Simulation summary

r2SCAN+rVV10 predicts that potassium nickel selenide (KNi3Se6) (space group P-31m, #162) has a crystal density of 4.62 g/cc, a decomposition energy ΔEd (compound minus competing phases) of 39 meV/atom, a cohesive energy of the solid of 3.66 eV per atom and a DOS at EF of 0.42 per eV per atom. r2SCAN predicts that Heusler MgNi2In has a crystal density of 7.44 g/cc, a cohesive energy of the solid of 3.54 eV per atom and a DOS at EF of 0.57 per eV per atom. r2SCAN predicts that lithium platinum oxide (Li2PtO2) (space group Immm, #71) (treated as non-magnetic) has a theoretical bandgap energy of 2.09 eV. r2SCAN+D4 predicts that alpha-HfNBr has a net spin moment of 0.00 μ_B/atom. derived from G0W0 from HSE06 gives rock-salt ScN (space group Fm-3m, #225) (start: HSE06) an Eg(G0W0) − Eg(HSE06) of 0.46 eV. r2SCAN+U predicts that YbCrTeO6 (space group P21212, #18) has a transport spin polarization for the optimal current direction of 0.0 %, a largest altermagnetic band splitting of 0.00 eV, an average altermagnetic spin splitting of 0.000 eV and an energy by which the lowest altermagnetic ordering is favored over its best non-AM competitor of 0.0 meV per magnetic atom. r2SCAN+rVV10 gives Li10Pd3Si2 (space group Cm) a net spin moment of 0.00 μ_B/atom. HSE06 predicts that BaMg4SiP2 (space group P4/mmm, #123) has a theoretical Eg^dir of 0.94 eV. DD-RSH-CAM predicts that K4H3(BH4) (space group R3m) has a theoretical bandgap energy of 6.62 eV. r2SCAN predicts that BaV3Sb5 (space group Cmmm) has a net spin moment of 0.18 μ_B/atom. HSE06 predicts that ordered Sn0.5Si0.5P (space group R3m, #160) has a theoretical Eg^dir of 1.33 eV. r2SCAN predicts that Ti2CO (space group P63/mmc, #194) has a net spin moment of 0.00 μ_B/atom. r2SCAN+rVV10 gives RhI3 (space group C2/m) a mean atomic volume of 32.5 Å^3/atom. r2SCAN gives the Lu-In compound LuIn7 (space group P4/mmm, #123) a net spin moment of 0.00 μ_B/atom. r2SCAN predicts that the Li-Ni-Ga compound LiNiGa2 (space group Fm-3m, #225) has a crystal density of 6.84 g/cc, a decomposition energy ΔEd (compound minus competing phases) of 8 meV/atom, a cohesive energy of the solid of 3.36 eV per atom and a DOS at EF of 0.23 per eV per atom. r2SCAN+U+rVV10 fit to orders predicts that rubidium manganese bromide (Rb2MnBr4) (space group I4/mmm, #139) has a magnon bandwidth from energy mapping of 11 meV, a paramagnetic Curie temperature θp by total-energy mapping of magnetic orders of -122 K and a magnon velocity from energy mapping of 6.3 km s⁻¹. PBE gives the Os-Al compound OsAl2 (space group P6422, #181) a net spin moment of 0.00 μ_B/atom. r2SCAN+U gives cesium chromium fluoride (CsCrF3) (space group C2/c, #15) a net spin moment of 0.00 μ_B/atom. HSE06 gives TiGe2O6 (space group C2, #5) a theoretical Eg^dir of 6.18 eV, a crystal density of 3.38 g/cc and a decomposition energy ΔEd (compound minus competing phases) of 28 meV/atom. r2SCAN+U predicts that potassium uranium technetium oxide (K2UTcO6) (space group Fm-3m, #225) has a crystal density of 6.16 g/cc and a decomposition energy ΔEd (compound minus competing phases) of 10 meV/atom. r2SCAN+rVV10 gives rubidium titanium bromide (RbTiBr3) (space group P63/mmc, #194) a formation energy from the elements of -1.66 eV per atom. rev-vdW-DF2 gives lead lanthanum iodide (PbLa2I2) (space group R-3m, #166) a net spin moment of 0.00 μ_B/atom. PBE gives the Li-Ga compound Li15Ga4 (space group R-3m, #166) a net spin moment of 0.00 μ_B/atom. Experimentally, ScMn6Ge6 (P6/mmm) has an ordered moment of 2.12 μB (for Mn, 1.5 K, neutron powder diffraction). PBE predicts that scandium manganese germanide (ScMn6Ge6) (space group P6/mmm, #191) has a maximum atomic magnetic moment μ_max of 2.03 μB, a μ0M of 0.00 T, a Fermi-level spin polarization magnitude of 0.0 % and a min(E_non-FM) − EFM of -5 meV per magnetic atom.